DFT results

Crystal  Symmetry  Case  Functional  Calculated band gap [eV]  experiment
Mo1 N2 Zr1  P6̄m2, #187  at a pressure of 5 GPa  PW91  0.0  -
O4 Si1 Zn2  I4̄2d, #122  uniaxial strain ε = +3.6% along [001]  DFT-PBE  2.8  unstrained O4 Si1 Zn2 (willemite, R-3): band gap = 5.4 eV
Bi2 Ge1 Te4  -  2D form, -0.8% in-plane biaxial strain  HSE06@PBE  0.9  -
Ge3 Si2 Sn1  I4̄m2, #119  -  DFT-HSE06  0.8  -
F4 Pb1 Sn1  C222₁, #20  -1% isotropic strain within the (010) plane  HSE06@PBE  4.1  unstrained F4 Pb1 Sn1 (fluorite, Fm-3m): band gap = 3.5 eV (quenched to room temperature)
InS  P-6m2  -  B3PW91  1.9  InS (orthorhombic, Pnnm): band gap = 2.07 eV (4.2 K)
Na2SiO3  Cmc21  -  WC  4.0  -
SrLaFeTiO6  F-43m  -0.75% uniaxial strain along [111]  DFT-PBEsol  0.0  -
In6 Mo1 Ta1  P4/mmm, #123  biaxially strained by +1.5% in the (100) plane, cell otherwise fixed  DFT-PBE  0.0  -
Al1 O3 Sc1  Cm, #8  uniaxial strain ε = -1.6% along [100]  DFT-HSE06  5.0  -
Ge1 Sc2 Se1 Te3  -  2D form  LDA+SOC  0.0  -
In1 Sc2  P6₃/mmc, #194  +0.5% isotropic strain within the (112̄0) plane  DFT-PBE  0.0  -
Cd3 Pb1 Se2 Te2  Pm, #6  biaxially strained by -2.4% in the (010) plane, cell otherwise fixed  DFT (LDA)  0.9  -
cubic SrTiO3  Pm-3m  -  AM05  1.9  band gap = 3.25 eV (perovskite, indirect)
S1 Se2 Te1 W2  Cm, #8  [001]–[010] shear strain: +1.2%  rev-vdW-DF2  0.8  -
AuAg2I3  Cmcm  -  PBE0@PBE  1.9  -
2H-CuScO2  P63/mmc  -3% biaxial strain in the (0001) plane, other dimensions held  GW (G₀W₀@PBE)  3.4  unstrained CuScO2 (phase not stated): optical gap = 3.3 eV
Br2 Pb1  Cmce, #64  -1% isotropic strain within the (001) plane  GW (G₀W₀@LDA)  3.8  unstrained Br2 Pb1 (Pnma): band gap = 4.1 eV (8 K, two-photon excitation spectroscopy)
As3 La1 O9  C222₁, #20  -  PBE0@PBE  5.7  -
cubic GeTe  Fm-3m  -  DFT (LDA)  0.2  GeTe (amorphous): optical gap = 0.52 eV (298 K, photon energy where absorption coefficient is 100 cm-1)
Al1 As1 Ga1 In2 P3  Amm2, #38  -  DFT-HSE06  1.6  -
In1 O3 Sc1  R32, #155  biaxially strained by +2% in the (0001) plane, cell otherwise fixed  DFT-PBE  2.5  -
β-brass (CuZn)  -  biaxially strained by -3.6% in the (110) plane, cell otherwise fixed  DFT-r2SCAN  0.0  unstrained CuZn (Pm-3m): band gap = 0 eV (metallic, no gap)
Re1 S4 W1  Cm, #8  +1.5% isotropic strain within the (100) plane  DFT-PBEsol  0.0  -
C1 Ge3 Si3 Sn1  Amm2, #38  uniaxial strain ε = -2% along [010]  DFT-PBEsol  0.0  -
SrAl2HfO6  P4/mmm  at 10 GPa  DFT-PBEsol  2.2  -
Cu2 In1 O4 Sc1  P3̄m1, #164  -1% isotropic strain within the (0001) plane  GW (G₀W₀@PBE)  1.8  -
Ge1 S5 Se3 Sn3  Pm, #6  -  optB88-vdW  0.4  -
Cd1 Ga2 O4  R3m, #160  -  DFT-PBE  1.6  Cd1 Ga2 O4 (Fd-3m): band gap = 3.5 eV (powder, diffuse reflectance)
Ni2GeSi  Pmc21  +3% biaxial strain in the (010) plane, other dimensions held  DFT-PBEsol  0.0  -
SnSe  -  sheet, +1% biaxial strain in its plane  HSE06@PBE  1.5  -
PbGa2Te4  I-4m2  -  DFT-HSE06  0.0  -